{"compound": "MgZnSiO4", "space_group": "Cm", "method": "DFT-HSE06", "computed widest gap near the Fermi level [eV]": 4.192, "computed gap between filled and empty levels [eV]": 4.192}
{"compound": "tetragonal WO3", "space_group": "P4/ncc", "system": "Au substituting for W, 1 in 8", "method": "DFT-r2SCAN", "substitution energy [eV]": 13.08}
{"compound": "Cd₄TeSe₂S", "space_group": "Pm", "method": "DFT-HSE06", "remark": "doubtful: it includes the strain energy of another functional's geometry", "energy of mixing from Cd2SeS and Cd2TeSe in the P3m1 structure [meV/atom]": 3.310}
{"compound": "HfVO₄", "space_group": "C2/m", "system": "sulfur replacing oxygen (S_O) (site 1 of 4), substituted fraction x = 1/24", "method": "vdW-DF2", "net spin moment of the cell [μB]": 6, "largest spin moment on one atom [μB]": 0.969}
{"compound": "Pd₈Cd₅Au₃Bi₂", "space_group": "Cm", "method": "DFT-PBEsol", "density [g/cm³]": 12.88, "mean distance to the nearest neighbour [Å]": 2.812, "lattice constant a [Å]": 9.715, "lattice constant b [Å]": 9.140, "lattice constant c [Å]": 7.658, "β of the conventional cell [°]": 113.3}
{"compound": "YSc2Ir3", "space_group": "P4/mmm", "system": "(110) surface, 9.1 Å film", "method": "MGGAC", "density of states within about 0.2 eV of the Fermi level [states/eV per atom]": 0.521}
{"compound": "Rb2Zn3S4", "space_group": "Ibam", "system": "Se substituting for S, 1 in 16", "method": "r2SCAN-L", "computed widest gap near the Fermi level [eV]": 2.899, "computed gap between filled and empty levels [eV]": 2.899}
{"compound": "Rh2Cu", "space_group": "P-3m1", "system": "neutral Rh vacancy, 27-atom cell, Rh-rich", "method": "DFT-r2SCAN", "defect formation energy [eV]": 1.78}
{"compound": "Ca₂Ru₂BC", "space_group": "P4mm", "method": "DFT-PBEsol", "remark": "doubtful", "Poisson's ratio (Hill average)": 0.137}
{"compound": "Ti2Ta2Ru3Cu", "space_group": "R3m", "system": "Ni substituting for Cu, 1 in 4", "method": "DFT-r2SCAN", "substitution energy [eV]": -0.53}
{"compound": "Fe₂Pd₈Sb (110)", "space_group": "C2/m", "system": "7.6 Å thick layer", "method": "DFT-r2SCAN", "work function [eV]": 4.43}
{"compound": "BiAlO₃", "system": "thin (001)-oriented layer, around 10 Å in thickness, indices relative to the ordered structure's axes, outermost Bi exchanged for La", "method": "DFT (LDA)", "ionization energy [eV]": 5.74}
{"compound": "Rb₂PdH₂", "space_group": "I4/mmm", "method": "DFT-HSE06", "lattice constant a [Å]": 4.343, "lattice constant c [Å]": 12.88, "density [g/cm³]": 3.820, "mean distance to the nearest neighbour [Å]": 2.214, "mean distance from Rb to its 5 nearest neighbours [Å]": 3.054}
{"compound": "YAuO2", "space_group": "R-3m", "method": "MACE-MPA-0 (machine-learned potential)", "elastic constant C44 [GPa]": 17.51, "Poisson's ratio (Hill average)": 0.369}
{"compound": "orthorhombic perovskite YGaO₃", "system": "strontium replacing yttrium (Sr_Y), substituted fraction x = 1/8", "method": "DFT-PBEsol", "net spin moment of the cell [μB]": 1, "largest spin moment on one atom [μB]": 0.142}
{"compound": "InGaSeTe", "system": "Bi substituting for Se in a sheet, 1 in 9", "method": "DFT (LDA)", "computed widest gap near the Fermi level [eV]": 0.544, "computed gap between filled and empty levels [eV]": 0.000}
{"compound": "Fe₄Co₃PtNi₂", "space_group": "Amm2", "method": "DFT-PBEsol", "longitudinal speed of sound in a polycrystal [km/s]": 5.584, "transverse speed of sound in a polycrystal [km/s]": 2.968, "elastic Debye temperature [K]": 440.7}
{"compound": "KAuCl₂", "space_group": "P6₃/mmc", "method": "DFT-r2SCAN", "computed band gap [eV]": 3.95}
{"compound": "Cs2Li3Br5", "space_group": "C2/m", "system": "(010) surface, 8.7 Å film", "method": "HISS+SOC", "ionization energy [eV]": 7.19}
{"compound": "ZnSnO₃", "space_group": "R32", "system": "neutral copper interstitial defect (Cuᵢ), calculated in a cell of 40 atoms", "experiment": "ZnSnO3 (phase not stated): band gap = 3.5 eV (1e+20 carriers per cm³)", "method": "DFT-HSE06", "remark": "doubtful", "computed widest gap near the Fermi level [eV]": 1.184}
{"compound": "rock-salt InAs (110)", "space_group": "Fm3̄m", "system": "16.0 Å thick layer", "method": "vdW-DF-cx", "density of states within about 0.2 eV of the Fermi level [states/eV per atom]": 0.605}
{"compound": "Zr₂Co₁₂P₇", "space_group": "P6̄", "system": "scandium replacing zirconium (Sc_Zr) (18-fold site), substituted fraction x = 1/4", "method": "DFT-r2SCAN", "lattice constant a [Å]": 8.834, "lattice constant c [Å]": 3.542, "mean distance from the doped site to its 18 nearest neighbours [Å]": 2.911, "change in volume per atom [%]": -0.186}
{"compound": "tetragonal PtS", "experiment": "volume = 18.36 Å³/atom (diffraction)", "method": "PET-OMat-S (machine-learned potential)", "volume [Å³/atom]": 19.0}
{"compound": "In₂Se₅ (100)", "space_group": "I4/m", "system": "10.9 Å thick layer", "method": "DFT-r2SCAN", "ionization energy [eV]": 6.16}
{"compound": "D019 WIr₃", "space_group": "P6₃/mmc", "system": "lutetium replacing tungsten (Lu_W), substituted fraction x = 1/6", "method": "DFT-r2SCAN", "lattice constant a [Å]": 5.529, "lattice constant c [Å]": 4.427, "mean distance from the doped site to its 12 nearest neighbours [Å]": 2.801, "change in volume per atom [%]": 1.461}
{"compound": "V₂WSi₂", "space_group": "P4/mbm", "system": "germanium replacing silicon (Ge_Si), substituted fraction x = 1/12", "method": "DFT-PBEsol", "density of states within about 0.4 eV of the Fermi level [states/eV per atom]": 0.804}
{"compound": "Y₅Pd₄In (110)", "space_group": "P4/mmm", "system": "7.4 Å thick layer", "method": "DFT-HSE06", "work function [eV]": 3.33}
{"compound": "Ti₄SnPN₂ (112̄0)", "space_group": "P6̄m2", "system": "6.2 Å thick layer", "method": "DFT-HSE06", "density of states within about 0.2 eV of the Fermi level [states/eV per atom]": 0.334}
{"compound": "Cr₂Mn (112̄0)", "space_group": "P3̄m1", "system": "9.8 Å thick layer", "method": "HISS", "density of states within about 0.2 eV of the Fermi level [states/eV per atom]": 0.694}
{"compound": "HgZn3STe3", "space_group": "Amm2", "system": "(010) surface, 8.5 Å film", "method": "HISS", "computed smallest direct gap [eV]": 1.369}
{"compound": "Fe₂PtNi (100)", "space_group": "I4̄m2", "system": "7.3 Å thick layer", "method": "vdW-DF2", "work function [eV]": 4.44}
{"compound": "RhPoBr", "space_group": "C2/m", "system": "two-dimensional crystal, 1L nanosheet", "method": "HSE06+D3", "computed band gap [eV]": 2.17}